Calculated properties

Compound & Space group & Functional & Unit-cell parameter a [Å] & b lattice parameter [Å] & Lattice constant c [Å] & experiment \\
\hline
AlO$_{3}$Sm & No. 62 & HSEsol & 5.254 & 7.405 & 5.239 & a = 5.29, b = 7.474, c = 5.291 Å (diffraction, on the paper's own axes) \\